Simulation summary

Task: estimate the r²SCAN result for hexagonal YCl<sub>3</sub> in #176 (-2.4% uniaxial strain parallel to [0001]).
Answer: volume 24.5 Å3/atom
Experiment gives unstrained YCl3 (C2/m) a volume of 31.05 Å³/atom (diffraction).

Task: estimate the PBE+D3(BJ) result for demicheleite-(Cl) (BiSCl) in #62 (at a pressure of 3 GPa).
Answer: CBM effective mass 1.05 m0

Task: estimate the PBE result for orthorhombic Sn<sub>2</sub>CO<sub>6</sub> in #21 (at a pressure of 6 GPa).
Answer: longest C–X distance (X = first-shell neighbor) 1.384 Å and ΔV/V<sub>0</sub> -11.72 %

Task: estimate the PBEsol result for an isolated sheet of SnZnBr<sub>6</sub> (biaxial in-plane strain ε = +2%).
Answer: total energy per atom referenced to zero strain 3.142 meV per atom and mean normal membrane stress (tension positive) 0.577 N/m